First-principles data

According to AFQMC on cohesion (with the RPA's size correction), orthorhombic BeSiN2 in Pna2_1 has an atomisation energy per atom calculated with AFQMC of 5.92 eV per atom and a proportion of the cohesion energy arising from correlation effects of 33 %.
At the DFT (r2SCAN) level, Co2FeSi in Fm-3m shows a K_0 of 227 GPa.
At the DFT (r2SCAN) level, AuInGa2O6 in Cmmm shows an average volume per atom of 11.2 Å³/atom.
At the DFT-PBEsol level, the (100) facet of Co2NbSn in I4/mmm shows a surface energy γ of 1.61 J m-2.
According to DFT (r2SCAN), orthorhombic LiO2 has an average volume per atom of 9.0 Å³/atom. Experiment gives it a volume of 9.61 Å³/atom (diffraction).
According to DFT (r2SCAN), Zr3Os3BeSi2 in P-62m has a theoretical density of 11.03 g/cm3, an energy relative to competing phases of -53 meV/atom, an atomization energy per atom of 6.91 eV per atom and an electronic DOS g(E_F) of 0.19 per eV per atom.
At the DFT (r2SCAN) level, CaNb4Pd2 in P6_3/mmc shows an average volume per atom of 19.6 Å³/atom.
At the AMSET (on r2SCAN's bands) level, orthorhombic MgSnN2 (light: 520, lifetime: 1, gap: HSE06, bands: semilocal) shows an electron mobility in the cell of 877.0 cm2/V·s and a hole mobility (μ_h) of the cell's absorber of 44.4 cm2/V·s.
At the r2SCAN+rVV10 level, Cu2MoTe5 in P1 shows an average volume per atom of 26.5 Å³/atom.
At the DFT (r2SCAN) level, NaTiHg in P21/m shows a theoretical density of 6.81 g/cm3, an energy relative to competing phases of 53 meV/atom, an atomization energy per atom of 2.21 eV per atom and an electronic DOS g(E_F) of 0.57 per eV per atom.
According to r2SCAN+U, Cu2MoO5 in P2_1/c has an average volume per atom of 13.4 Å³/atom.
According to r2SCAN+rVV10, CuMoS2 in F-43m has a theoretical density of 6.09 g/cm3, an energy relative to competing phases of 247 meV/atom and an atomization energy per atom of 4.57 eV per atom.